Zr2Se in P-3m1, trigonal | HSE06 hybrid DFT | mean atomic volume 22 Å³ per atom [observed: Zr2Se (Pnnm): volume = 19.91 Å³/atom (diffraction)]
Sr3Sc2O5Se in P4/mmm, tetragonal | N12 | mean atomic volume 16 Å³ per atom
hexagonal TiB2 | rSCAN | mean atomic volume 8 Å³ per atom [observed: volume = 8.59 Å³/atom (diffraction)]
Sc3Sb2Se in Immm | r2SCAN meta-GGA | mean atomic volume 24 Å³ per atom